Computed values

Cs2SnSe3 (C2/m) by HSE06+D3 => volume per atom 37.9 Å3/atom; vs measured: volume 41.20 Å³/atom (diffraction)
Nb8ZrY7O32 (No. 1) by r2SCANh => volume per atom 12.1 Å3/atom
AgCu (No. 129) by r2SCAN => volume per atom 14.4 Å3/atom
Ga3Co2Na (No. 63) by r2SCAN => volume per atom 16.5 Å3/atom
Cu2DyGe2 (No. 139) by r2SCAN => volume per atom 16.6 Å3/atom
TiMoN2 (P63/mmc) by HSE06 => volume per atom 9.5 Å3/atom
Zn2PtBa3 (No. 62) by r2SCAN => volume per atom 33.9 Å3/atom
BaCu2GeS4 (P3121) by HSE06 => volume per atom 21.9 Å3/atom; vs measured: BaCu2GeS4 (P31): volume 21.65 Å³/atom (diffraction)